| Formula | Symmetry | Method | Rigidity modulus [GPa] | Young's modulus [GPa] | lab value |
|---|---|---|---|---|---|
| SrC$_2$ | P3$_1$21 | r2SCAN | 14 | 37 | - |
| VO(AsO$_4$) | P4/n | r2SCAN+rVV10 | 46 | 107 | - |
| NaLa3GeTe3 | I4132 | r2SCAN+rVV10 | 27 | 68 | - |
| PuNi3-type PrNi$_3$ | - | r2SCAN | 48 | 128 | - |
| Gd$_2$Cr$_3$O$_{12}$ | C2/c | r2SCAN | 38 | 98 | - |
| LiNbO$_2$ | P$\bar{6}$m2 | r2SCAN | 90 | 228 | - |
| Bi2Pt2AuTe4 | Pbca | r2SCAN+D4 | 25 | 69 | - |
| Sc$_{15}$Pd$_4$Al$_5$ | R3m | r2SCAN | 37 | 96 | - |
| FeAsO$_3$(SO$_4$) | P$\bar{3}$ | r2SCAN+U+rVV10 | 43 | 106 | - |
| C15 NbCo$_2$ | Fd$\bar{3}$m | r2SCAN | 88 | 231 | Young's modulus = 290 GPa (nanoindentation) |
| CaMgAl$_2$Si$_2$N$_6$ | P2$_1$ | r2SCAN | 109 | 273 | - |
| Tl5Cu4Sc10S20 | P-1 | r2SCAN+rVV10 | 34 | 87 | - |